[DFT (PBE)] rhombohedral LaFeO3, ferromagnetic (0001) sheets with alternating magnetization: volume per atom = 12 Å³/atom [measured: LaFeO3 (Pnma): volume 12.11 Å³/atom (diffraction)]